Cs₃LaI₆ (P4₂/m)
functional: HSE06 hybrid DFT
electronic permittivity: 3.34
refractive index: 1.83
birefringence: 0.012
reflectance below the gap: 0.086
electronic polarisability: 50.2 Å³ per formula unit

MnPt₂O₆ (P-31m)
functional: r2SCAN and HSE06
electronic permittivity: 10.1
ionic permittivity: 10.4
refractive index: 3.17
birefringence: 0.040
reflectance below the gap: 0.271
electronic polarisability: 16.3 Å³ per formula unit

Sr₂YSbO₆ (R-3)
functional: r2SCAN meta-GGA
electronic permittivity: 3.70
ionic permittivity: 19.0
refractive index: 1.92
birefringence: 0.026
reflectance below the gap: 0.100
electronic polarisability: 15.9 Å³ per formula unit

Bi₄Nb₂O₁₁ (P-1)
functional: r2SCAN meta-GGA
electronic permittivity: 5.91
ionic permittivity: 78.2
refractive index: 2.43
birefringence: 0.093
reflectance below the gap: 0.174
electronic polarisability: 36.7 Å³ per formula unit

In2TeS2 (I41md)
functional: r2SCAN and r2SCAN+rVV10
electronic permittivity: 5.53
ionic permittivity: 2.78
refractive index: 2.35
birefringence: 0.063
reflectance below the gap: 0.163
electronic polarisability: 22.3 Å³ per formula unit

TeSO₄ (Ima2)
functional: r2SCAN meta-GGA
remark: has imaginary modes
electronic permittivity: 4.07
refractive index: 2.02
birefringence: 0.364
reflectance below the gap: 0.114
electronic polarisability: 10.9 Å³ per formula unit
highest polar longitudinal frequency: 1009 cm-1

Na₃BiMg₂O₆ (C2/m)
functional: r2SCAN meta-GGA
electronic permittivity: 3.38
ionic permittivity: 5.43
refractive index: 1.84
birefringence: 0.155
reflectance below the gap: 0.087
electronic polarisability: 14.6 Å³ per formula unit

foordite SnNb₂O₆
functional: r2SCAN meta-GGA
electronic permittivity: 6.22
ionic permittivity: 99.8
refractive index: 2.49
birefringence: 0.290
reflectance below the gap: 0.183
electronic polarisability: 17.8 Å³ per formula unit

Mg3Ga2S6 (R3)
functional: r2SCAN meta-GGA
electronic permittivity: 4.38
ionic permittivity: 3.11
refractive index: 2.09
birefringence: 0.016
reflectance below the gap: 0.125
electronic polarisability: 32.1 Å³ per formula unit

Te2O5 (P21)
functional: r2SCAN meta-GGA
electronic permittivity: 4.27
ionic permittivity: 9.70
refractive index: 2.07
birefringence: 0.278
reflectance below the gap: 0.121
electronic polarisability: 12.4 Å³ per formula unit

CuAlGeTe₄ (I-4)
functional: r2SCAN and r2SCAN+rVV10
electronic permittivity: 11.9
ionic permittivity: 1.87
refractive index: 3.46
birefringence: 0.054
reflectance below the gap: 0.304
electronic polarisability: 38.2 Å³ per formula unit

LaAgTiO₄ (P4/nmm)
functional: r2SCAN meta-GGA
electronic permittivity: 5.27
ionic permittivity: 25.8
refractive index: 2.30
birefringence: 0.033
reflectance below the gap: 0.155
electronic polarisability: 13.1 Å³ per formula unit

akimotoite (MgSiO₃)
functional: HSE06 hybrid DFT
electronic permittivity: 2.97
refractive index: 1.72
birefringence: 0.028
reflectance below the gap: 0.071
electronic polarisability: 4.15 Å³ per formula unit
experimental value: MgSiO3 (Pbca): electronic permittivity 2.76 (along a, 60 K, polarised infrared reflectance); MgSiO3 (clinoenstatite): refractive index 1.654 (at 589 nm, single listed index); MgSiO3 (enstatite, Pbca): size of the birefringence 0.01 (at 589 nm)

GaN (P4₂/mnm)
functional: r2SCAN meta-GGA
electronic permittivity: 5.26
ionic permittivity: 4.32
refractive index: 2.29
birefringence: 0.003
reflectance below the gap: 0.154
electronic polarisability: 3.33 Å³ per formula unit
experimental value: GaN (P63mc): refractive index 2.29 (300 K, infrared); GaN (hexagonal, P63mc): electronic permittivity 5.35 (298 K)

AgBiP₂S₆ (P-1)
functional: HSE06 hybrid DFT
electronic permittivity: 7.11
refractive index: 2.67
birefringence: 0.355
reflectance below the gap: 0.207
electronic polarisability: 35.1 Å³ per formula unit

PrLuO₃ perovskite
functional: r2SCAN meta-GGA
electronic permittivity: 4.32
ionic permittivity: 21.2
refractive index: 2.08
birefringence: 0.071
reflectance below the gap: 0.123
electronic polarisability: 9.05 Å³ per formula unit